First-principles data

| crystal | space group | case | theory | remark | result | experiment |
|---|---|---|---|---|---|---|
| Sn<sub>3</sub>PbSe<sub>2</sub>Te<sub>2</sub> | Imm2 | - | HSE06 | doubtful: it includes the strain energy of another functional's geometry | energy of mixing from Pb2SeTe and Sn2SeTe in the I41/amd structure 1.643 meV/atom | - |
| α-SrUO<sub>4</sub> | - | Se<sub>O</sub> (10-fold site), 1 in 16 | HSE06 | - | computed widest gap near the Fermi level 2.970 eV; computed gap between filled and empty levels 2.970 eV | - |
| Mg2CdTe3 | Cc | I substituting for Te (site 1 of 3), 1 in 18 | HSE06 | - | computed widest gap near the Fermi level 2.497 eV; computed gap between filled and empty levels 0.000 eV | - |
| YScAl<sub>2</sub>N<sub>4</sub> | P2/m | Al<sub>Y</sub><sup>×</sup>, 32-atom cell, from the pure elements | vdW-DF2 | doubtful: it includes the strain energy of another functional's geometry | formation energy -0.1 eV | - |
| TiTe<sub>3</sub> | P2<sub>1</sub>/m | - | r2SCAN+D3(BJ) | - | density 6.605 g/cm³; mean distance to the nearest neighbour 2.809 Å; lattice constant a 5.889 Å; lattice constant b 3.744 Å; lattice constant c 9.957 Å; β of the conventional cell 99.45 ° | - |
| MgS<sub>2</sub>C<sub>2</sub>O<sub>6</sub>F<sub>6</sub> | R-3 | sheet, 2 layers | rVV10 | - | electron effective mass 0.70 m_e | - |
| Ga8Te4Se3S | P1 | Pb substituting for Ga (site 3 of 8), 1 in 16 | r2SCAN+D3(BJ) | doubtful: the moment doesn't fit the electron count, so bands are partly filled on this k-mesh | net spin moment of the cell 0.781 μB; largest spin moment on one atom 0.127 μB | - |
| Cu3Ge | Pm-3m | (311) surface, 11.0 Å film | r2SCAN | - | work function 4.5 eV | Cu3Ge (ε1 (orthorhombic), Pmmn): work function = 4.47 eV (film, epitaxial on c-plane sapphire, twinned, average over surface, KPFM) |
| In<sub>4</sub>Al<sub>4</sub>P<sub>7</sub>As | P2 | Sn<sub>P</sub> (site 3 of 5), 1 in 14 | GAM | doubtful | computed widest gap near the Fermi level 0.560 eV | - |
| PbSO3 | P21/m | - | MACE-MPA-0 (machine-learned potential) | - | formation energy -1.5 eV/atom | PbSO3 (Pnma): formation enthalpy = -657 kJ/mol (298.15 K) |
| HfTiN(001) slab | C2/m | 4.8 Å film | PBEsol+DMFT | - | largest lasting moment of a d shell in the paramagnet 0.145 μB; largest instantaneous moment of a d shell 1.479 μB; mass enhancement of the quasiparticles 1.109 | - |
| Zr<sub>2</sub>PtPd | Pmn2<sub>1</sub> | - | PBEsol | - | formation energy -0.9 eV/atom | - |
| CsHF | C2/m | - | M06-SX | - | computed widest gap near the Fermi level 7.458 eV; computed gap between filled and empty levels 7.458 eV | - |
| Sr<sub>3</sub>Mg<sub>9</sub>Zn<sub>2</sub> | Immm | V<sub>Sr</sub><sup>×</sup> (17-fold site), 42-atom cell, from the pure elements | AM05 | doubtful: it includes the strain energy of another functional's geometry | formation energy 1.7 eV | - |
| CuSn<sub>2</sub>As<sub>3</sub> | Cc | S<sub>As</sub> (site 2 of 3), 1 in 18 | r2SCAN | - | substitution energy 0.2 eV | - |
| BaNb<sub>2</sub>O<sub>6</sub>(100) slab | Pbam | 6.1 Å film | r2SCAN+D3(BJ)-ATM | - | computed band gap 2.9 eV | bulk BaNb2O6 (C2221): band gap = 3.84 eV (powder, diffuse reflectance) |